orthorhombic BaSrZr₂O₆ (No. 38), ε_[001] = -1.2%, uniaxial | PBEsol | mean atomic volume: 14.3 Å³ per atom
GeTiO4 (P-3m1), P-3m1 order with 25% unlike pairs | LDA+U | mean atomic volume: 22.6 Å³ per atom
monoclinic Bi₄SSeTe₄ (No. 12) | PBE+D3(BJ) | mean atomic volume: 31.2 Å³ per atom
cubic potassium chlorostannate | PET-OMAD-S (machine-learned potential) | mean atomic volume: 27.4 Å³ per atom; vs expt.: volume = 27.45 Å³/atom (diffraction)
orthorhombic Ta₃WN₄ (No. 44) | PBEsol | mean atomic volume: 10.5 Å³ per atom
monoclinic IrCoNi₂Si₄ (No. 6), (001) in-plane biaxial strain of -2.4% | PET-MAD-S 1.6 (machine-learned potential) | mean atomic volume: 12.1 Å³ per atom
stannite CuZn2GaSe4 (I-42m) | PBE | mean atomic volume: 23.2 Å³ per atom
NiAs-type magnesium selenide | PBE | mean atomic volume: 20.9 Å³ per atom
tetragonal ordered CdS₀.₆Se₀.₄ (No. 119) | AM05 | mean atomic volume: 26.4 Å³ per atom
orthorhombic Ta₃WC₄ (No. 47) | vdW-DF-cx | mean atomic volume: 10.9 Å³ per atom
orthorhombic SnTeO₄ (No. 65), at p = 5 GPa | SevenNet-0 (machine-learned potential) | mean atomic volume: 13.2 Å³ per atom
tetragonal ordered MgS₀.₂₅Te₀.₇₅ (No. 115) | PBE | mean atomic volume: 31.2 Å³ per atom
orthorhombic MnTiO₄ (No. 65), (100) in-plane biaxial strain of +2.4% | CHGNet 0.3.0 (machine-learned potential) | mean atomic volume: 10.7 Å³ per atom
AgVTe2 (R-3m) | PET-OMat-S (machine-learned potential) (remark: not the ground state) | mean atomic volume: 24.2 Å³ per atom
Co2Cu (P-3m1) | EAM (force field) | mean atomic volume: 11.4 Å³ per atom
MgSn2ZnTe4 (Pm), at 3 GPa | PBEsol | mean atomic volume: 29.8 Å³ per atom
Cu2CdSnTe4 (I-42m) | r2SCAN | mean atomic volume: 30.3 Å³ per atom
1T-PtSe2 (P-3m1) | LDA | mean atomic volume: 19.2 Å³ per atom; vs expt.: volume = 20.18 Å³/atom (diffraction)
B2 ZrOs | PBEsol | mean atomic volume: 17.1 Å³ per atom; vs expt.: volume = 17.37 Å³/atom (diffraction)
monoclinic carbon dioxide (CO₂) (No. 5) | PET-OMAD-S (machine-learned potential) | mean atomic volume: 9.2 Å³ per atom; vs expt.: CO2 (Pa-3): volume = 14.82 Å³/atom (150 K, diffraction)
tetragonal bismuthyl bromide, (001) in-plane biaxial strain of +0.8% | PBE+D3(BJ) | mean atomic volume: 21.0 Å³ per atom; vs expt.: unstrained BiOBr (P4/nmm): volume = 20.64 Å³/atom (diffraction)
monoclinic ZrPt₂NiGe₄ (No. 6) | PBEsol | mean atomic volume: 16.5 Å³ per atom
tetragonal ordered AlP₀.₇₅As₀.₂₅ (No. 121), (001) in-plane biaxial strain of -0.5% | LDA | mean atomic volume: 20.4 Å³ per atom
tetragonal Li₂ZnSnSe₄ (No. 82), (001) in-plane biaxial strain of +2% | PBE | mean atomic volume: 25.9 Å³ per atom; vs expt.: unstrained Li2ZnSnSe4 (Pc): volume = 24.45 Å³/atom (296 K, diffraction)
trigonal Ge₄Si₃C (No. 156) | GFN1-xTB (tight binding) | mean atomic volume: 20.3 Å³ per atom
CaCrCl5 (C2/c), spins alternating (001) planes | PBEsol | mean atomic volume: 23.9 Å³ per atom
orthorhombic AuGaBr₄ (No. 65) | PBE+D3(BJ) | mean atomic volume: 27.9 Å³ per atom
hexagonal HfMoN₂ (No. 187) | TPSS | mean atomic volume: 12.7 Å³ per atom
orthorhombic ordered SnS₀.₅Se₀.₅ (No. 31) | LDA | mean atomic volume: 24.3 Å³ per atom
trigonal ordered Ga₀.₅Al₀.₅N (No. 156) | PBEsol | mean atomic volume: 10.9 Å³ per atom
tetragonal InGaAl₂N₄ (No. 111), ε_[100] = +1%, uniaxial | PBE | mean atomic volume: 12.2 Å³ per atom
orthorhombic ordered Cd₀.₂₅Zn₀.₇₅O (No. 38), (001) in-plane biaxial strain of -1% | PBE | mean atomic volume: 13.4 Å³ per atom